We ran r2SCAN+rVV10 on MoS8Ta2Zr (space group Pmm2) and found that its lattice parameter a is 3.340 Å, its lattice parameter b is 12.35 Å and its length of lattice vector c is 5.824 Å.

We ran r²SCAN on a Ga-for-Mg substitution (Ga_Mg) in C2K2MgO6 (space group R-3m) (1 in 4) and found that its lattice parameter a is 5.171 Å, its length of lattice vector c is 17.32 Å, its doped-site bond distance d_avg, averaged over the 6 nearest neighbours is 2.205 Å and its change in cell volume per atom is 1.477 %.

When a neutral Ag interstitial (Ag_i) in AgLa2Mg4Rh (space group Amm2) (32-atom cell, from the pure elements) is calculated with r²SCAN (remark: doubtful: a label or description may not fit the structure that was computed), the E_form is 0.53 eV.

We ran r²SCAN on a (11-20) slab of GeHf4N2P (space group P-6m2) (4.9 Å film) and found that its surface energy per unit area is 1.82 J m⁻².

When As substituting for O in delafossite AgAlO2 (space group R-3m) (1 in 14) is calculated with PBEsol, the calculated largest gap near EF is 0.364 eV and the calculated energy of the lowest unoccupied state relative to the highest occupied state is 0.000 eV. In the lab, undoped AgAlO2 (3-layer polytype, R-3m) shows a band gap of 3.2 eV (powder, diffuse reflectance).

We ran r2SCAN+SOC on AsLa2Se (space group I41/amd) and found that its electronic DOS in a window of about ±0.4 eV centered on the Fermi energy is 0.415 states/eV per atom.

When a (11-20) slab of InScSe2 (space group R3m) (3.8 Å film) is calculated with HISS+SOC (remark: doubtful: it includes the strain energy of another functional's geometry), the surface energy per unit area is 0.37 J m⁻².

We ran r²SCAN on neutral N at an interstitial site (N_i) in Nb3Rh7 (space group P-1) (30-atom cell) and found that its electronic DOS in a window of about ±0.4 eV centered on the Fermi energy is 0.629 states/eV per atom.

When CoHfMoTi (space group F-43m) is calculated with HSEsol, the calculated Eg is 0.00 eV.

When strontium hafnium oxide (SrHfO3) (space group P4/mbm) is calculated with HSE06, the strong optical absorption onset E_onset at 10 μm⁻¹ is 5.636 eV, the reflectance at 589 nm is 12.20 %, the real part of the complex refractive index at 589 nm is 2.073, the extinction coefficient at 589 nm is 0.000, the real part of the complex refractive index at 193 nm is 2.721 and the extinction coefficient at 193 nm is 0.568.

We ran r²SCAN on a (100) slab of La2Ni3Si2 (space group C2/m) (9.5 Å film) and found that its mean nearest-neighbour (NN) spacing is 2.482 Å, its distance between the top and bottom atomic planes of the slab is 8.316 Å and its minimum atomic pair distance r_min is 2.240 Å.

We ran r²SCAN on C3FeLa3 (space group Cmcm) (remark: doubtful) and found that its Voigt–Reuss–Hill shear modulus is 22.40 GPa, its isotropic Young's modulus in the Voigt–Reuss–Hill (VRH) scheme is 62.00 GPa, its ν_VRH is 0.384, its vL (polycrystal) is 4.275 km s⁻¹, its transverse elastic wave velocity in the polycrystal is 1.857 km s⁻¹ and its elastic-constant Debye temperature TD is 235.8 K.

We ran mBEEF on distrontium stannate (Sr2SnO4) (space group P42/ncm) and found that its calculated largest gap near EF is 3.673 eV and its calculated energy of the lowest unoccupied state relative to the highest occupied state is 3.673 eV. In experiments on Sr2SnO4 (Cmce), the optical gap is 4.6 eV (roughly, at an unstated temperature, by optical absorption).

When a (11-20) slab of AlGeO3 (space group P-31m) (7.3 Å film) is calculated with r²SCAN, the surface energy per unit area is 1.60 J m⁻².

We ran PET-OMAD-S (machine-learned potential) on AlAs4GaIn4Sb2 (space group C2/m) and found that its Voigt–Reuss–Hill shear modulus is 23.54 GPa, its isotropic Young's modulus in the Voigt–Reuss–Hill (VRH) scheme is 62.78 GPa, its frequency of the highest optical mode at Γ in the computed cell is 223.4 cm^-1, its excess enthalpy over a mechanical mixture of P-3m1 In2AlAs2Sb and P-3m1 In2GaAs2Sb is -1.019 meV per atom, its ν_VRH is 0.334 and its vL (polycrystal) is 3.750 km s⁻¹.

We ran HISS on a (110) slab of cadmium(II) selenide (CdSe) (space group P42/mnm) (7.9 Å film) and found that its calculated smallest direct gap is 2.739 eV. When bulk CdSe (P63mc) is measured, the band gap is 1.7 eV (300 K).

When a (11-20) slab of OSc3 (space group P6322) (8.4 Å film) is calculated with r²SCAN, the mean nearest-neighbour (NN) spacing is 2.153 Å, the distance between the top and bottom atomic planes of the slab is 7.206 Å and the minimum atomic pair distance r_min is 2.040 Å.

When AuAlS2 (space group C2/c) is calculated with HSE06, the lattice parameter a is 14.49 Å, the lattice parameter b is 3.554 Å, the length of lattice vector c is 6.174 Å, the volumetric mass density is 6.299 g/cm³, the mean nearest-neighbour (NN) spacing is 2.337 Å and the angle between the a and c axes of the conventional cell is 107.2 °.

When a N-for-C substitution (N_C) (site 6 of 7) in C7Hf2Nb2Ta3 (space group I4mm) (14.3% N) is calculated with HSEsol, the electronic DOS in a window of about ±0.4 eV centered on the Fermi energy is 0.237 states/eV per atom.

When a neutral vacancy on the K sublattice (V_K) in CsIn2KPb2 (space group P4mm) (24-atom cell) is calculated with r2SCAN+rVV10 (remark: doubtful), the electronic DOS in a window of about ±0.4 eV centered on the Fermi energy is 0.317 states/eV per atom.

When a W-for-Zr substitution (W_Zr) (site 1 of 2) in N5Ti2Zr3 (space group C2/m) (1 in 15) is calculated with r2SCAN+SOC, the electronic DOS in a window of about ±0.4 eV centered on the Fermi energy is 0.377 states/eV per atom.

We ran PBEsol on a neutral vacancy on the Al sublattice (V_Al) (site 2 of 3) in AgAl4Pd3Y2 (space group P-4m2) (30-atom cell, from the pure elements) (remark: doubtful: it relaxed to a cell whose proportions differ from the given one's by over 8%) and found that its E_form is 2.06 eV.

When a Nb-for-W substitution (Nb_W) (site 3 of 4) in MoSi4TiW2 (space group Pmm2) (1 in 8) is calculated with r²SCAN, the electronic DOS in a window of about ±0.4 eV centered on the Fermi energy is 0.455 states/eV per atom.

When a neutral vacancy on the La sublattice (V_La) in lanthanum orthoniobate (LaNbO4) (space group P21) (24-atom cell, from the pure elements) is calculated with SCAN (remark: doubtful: it includes the strain energy of another functional's geometry), the E_form is 14.40 eV.